Simulation summary

[DFT (PBEsol)] rock-salt HfC (space group Fm-3m), +0.5% biaxial strain in the (110) plane: room-temperature resistivity = 13.8 μΩ·cm [measured: unstrained HfC (Fm-3m): resistivity 37 μΩ cm (295 K, handbook value)]
[DFT (PBEsol)] WSiC₂ (space group P4̄m2, tetragonal) (remark: without LO-TO splitting): highest Γ-point phonon frequency = 717 1/cm
[DFT (PBEsol)] LiI (lithium iodide) (space group Fm3̄m, cubic): volume per atom = 25.7 Å3/atom [measured: volume 27.00 Å³/atom (diffraction)]
[r2SCAN meta-GGA] AuLuGe (space group P6₃mc, hexagonal) (remark: doubtful): mean density of states in a window of roughly ±0.2 eV centred on EF = 0.106 states/eV per atom
[r2SCAN meta-GGA] tetragonal palladium monoxide (space group P4₂/mmc, tetragonal), at 15 GPa: minimum optical phonon frequency ω_min at the Γ point (imaginary modes negative) = 161.4 1/cm
[DFT (PBEsol)] InP₃ (indium triphosphide) (space group R3̄m, rhombohedral): mean density of states in a window of roughly ±0.2 eV centred on EF = 0.126 states/eV per atom
[PBEsol+D3] zinc blende ZnS (space group F4̄3m, cubic), at 9 GPa: hole effective mass (harmonic mean over directions) = 0.368 m0 [measured: ZnS (zincblende, F-43m) at ambient pressure: hole mass 0.59 m_e (300 K)]
[DFT (PBEsol)] InScN₂ (space group P4/nmm, tetragonal): hole effective mass (harmonic mean over directions) = 0.482 m0, G_Hill = 122.5 GPa, Young's modulus (Voigt–Reuss–Hill average) = 303.7 GPa, elastic stiffness coefficient c11 = 375.7 GPa, elastic stiffness coefficient c12 = 79.76 GPa